DFT results

Mg2GeO4 [Fd-3m] by DFT-r2SCAN => volume 10.0 A^3/atom [experiment: volume 10.01 Å³/atom (diffraction)]
YHf$_3$ [No. 221], (221) facet by DFT-r2SCAN => vacuum work function 3.43 eV